First-principles data

| Compound | Symmetry | System | Method | Calculated smallest direct gap [eV] | experimental value |
|---|---|---|---|---|---|
| 4H-SiC | - | +1.2% biaxial strain parallel to (0001) | HSE06@PBE | 4.421 | unstrained SiC (cubic, F-43m): smallest direct gap 6.0 eV (300 K) |
| beta-Si$_{3}$N$_{4}$ | - | -0.75% axial strain in the [0001] direction | HSE06@PBE | 6.141 | unstrained Si3N4 (cubic spinel, Fd-3m): band gap 4.8 eV (powder, soft X-ray absorption and emission spectroscopy) |
| Ba$_{2}$ZrTiO$_{6}$ | Fm$\bar{3}$m | under 5 GPa pressure | r2SCAN0 | 4.959 | - |
| GeSc$_{2}$SeTe$_{3}$ | Imm2 | +1.5% biaxial strain parallel to (100) | HSE06 | 1.122 | - |